DFT-PBE run on rubidium hexafluoroplatinate(IV) [P-3m1], [11-20]–[1-100] shear strain: +1.5% finished: lowest optical phonon at the zone centre (negative if imaginary) = 49.89 cm⁻¹, mean electronic relative permittivity = 2.329, long-wavelength refractive index (mean over directions) = 1.526 [expt.: unstrained Rb2PtF6 (P-3m1): refractive index 1.542 (powder, at 589 nm, in the basal plane, grain immersion in white light)]
DFT (LDA) run on In5AlN6 [P31m] finished: computed smallest direct gap = 0.379 eV
DFT (LDA) run on NbWMo2Se8 [P-6m2], -1.5% strain applied along the [1-100] axis finished: density of states within about 0.4 eV of the Fermi level = 0.238 states/eV per atom
DFT-r2SCAN run on Zn3InScO6 [R3m], +2% strain applied along the [11-20] axis finished: computed smallest direct gap = 1.437 eV
DFT (LDA) run on Sr3PbTi2O9 [P-3m1] (remark: doubtful) finished: mean electron effective mass = 0.56 electron masses
DFT-r2SCAN run on silicon dioxide [Cmcm], under biaxial strain of +1% in the (100) plane finished: lattice constant a = 9.240 Å, lattice constant b = 10.45 Å, lattice constant c = 9.083 Å, density = 1.821 g/cm³, mean distance to the nearest neighbour = 1.607 Å, shortest distance from O to its first shell of neighbours = 1.601 Å [expt.: unstrained SiO2 (amorphous, fused quartz): density 2200 kg/m³ (298 K)]
HSEsol run on Cd5S3Se2 [R3m], under biaxial strain of +1% in the (0001) plane finished: computed smallest direct gap = 1.594 eV
SevenNet-l3i5 (machine-learned potential) run on HfSnO4 [P21/c], +3% strain along [001], no Poisson relaxation finished: energy relative to the unstrained cell = 9.725 meV/atom, uniaxial stress, positive in tension = 8.032 GPa
optB86b-vdW run on hafnium disulphide [P63mc] finished: hole mass (harmonic mean over directions) = 0.791 m_e
DFT-PBEsol run on SnSSe, sheet (remark: doubtful) finished: ionization potential = 6.0 eV
PBE+D3(BJ) run on H2CdO2 [P-3m1] finished: shear modulus (Hill average) = 23.78 GPa, Young's modulus (Hill average) = 61.37 GPa, elastic constant C11 = 109.8 GPa, elastic constant C12 = 52.97 GPa, elastic constant C13 = 23.60 GPa
PET-OMAD-S (machine-learned potential) run on SnGeSiN4 [Cm] finished: formation energy = -0.3 eV per atom
DFT (LDA) run on ditungsten nitride [R-3m] finished: density = 17.89 g/cm³, mean distance to the nearest neighbour = 2.145 Å, lattice constant a = 2.866 Å, lattice constant c = 14.94 Å, mean distance from the W site to its 3 nearest neighbours = 2.145 Å [expt.: W2N (cubic, Fm-3m): density 17.7 g/cm³]
DFT-r2SCAN run on SnSi7C8 [P3m1] finished: hole mass (harmonic mean over directions) = 0.608 m_e
PET-OMat-S+D3(BJ) (machine-learned potential) run on Cs2PbZnBr6 [I4/m] finished: volume = 35 Å³ per atom
MACE-MPA-0 (machine-learned potential) run on Na6CTe [P-6m2] finished: formation energy = 0.2 eV per atom
DFT-r2SCAN run on In4SiGe3O14 [R-3m], -3% strain applied along the [1-100] axis (remark: doubtful) finished: hole mass (harmonic mean over directions) = 1.535 m_e
PW91+SOC run on MoReS4, freestanding sheet finished: work function = 4.6 eV
DFT-PBEsol run on rock-salt ZrC [Fm-3m] finished: density of states within about 0.2 eV of the Fermi level = 0.153 states/eV per atom, mean Fermi velocity = 5.609 10⁵ m/s
DFT-PBE run on Tm2YNi [Pnma] finished: formation energy = -0.3 eV per atom
DFT-PBE run on CoNi3Ge2Si2 [Pm], under biaxial strain of +2.4% in the (001) plane finished: computed band gap = 0.0 eV
DFT-PBE run on InAlP2 [P3m1], under biaxial strain of -1% in the (11-20) plane finished: computed band gap = 1.4 eV [expt.: Al0.5In0.5P (alloy, F-43m): smallest direct gap 2.69 eV (film, 5 K)]
DFT-PBE run on LiPd2Tl [I4/mmm] finished: formation energy = -0.4 eV per atom
SCAN run on HgS2 [Pa-3] (remark: doubtful: the gap is so narrow that the bands may be crossed or inverted) finished: computed smallest direct gap = 0.075 eV
DFT-PBEsol run on ScCu2InO4 [C2/m], +1.2% biaxial strain in the (100) plane finished: lattice constant a = 11.51 Å, lattice constant b = 3.296 Å, lattice constant c = 5.738 Å, density = 5.433 g/cm³, mean distance to the nearest neighbour = 1.903 Å, shortest distance from O to its first shell of neighbours = 1.815 Å
DFT-PBE run on LuCoB4 [Pbam] finished: formation energy = -0.6 eV per atom
DFT-r2SCAN run on WC-type vanadium monocarbide, under biaxial strain of -2% in the (0001) plane finished: net magnetic moment = 0.4 μB per atom
DFT-PBEsol run on CdZnTe2 [R3m] finished: volume = 32 Å³ per atom
DFT (LDA) run on Fe7Mo [Im-3m] finished: computed band gap = 0.0 eV
PET-MAD-S 1.6+D3(BJ) (machine-learned potential) run on 6H-GeC [P63mc], started as P63mc (form 1) finished: shear modulus (Hill average) = 151.1 GPa, Young's modulus (Hill average) = 356.0 GPa, energy relative to the P3m1 structure = -1.28 meV/atom, Poisson's ratio (Hill average) = 0.178, Vickers hardness (empirical estimate) = 22.81 GPa, longitudinal speed of sound in a polycrystal = 8.050 km/s
PET-OMat-S (machine-learned potential) run on NbMnSi [P-62m] finished: formation energy = -0.6 eV per atom
DFT-PBEsol run on A15 Nb3Pb [Pm-3n] finished: volume = 19 Å³ per atom [expt.: volume 18.96 Å³/atom (diffraction)]